How well do first-principles methods describe C5H7CdCl2N3O3 (P-1)?

Volume
- calculated, r2SCAN+rVV10: 11.25 Å³/atom
- measured: 11.65 Å³/atom (150 K, diffraction)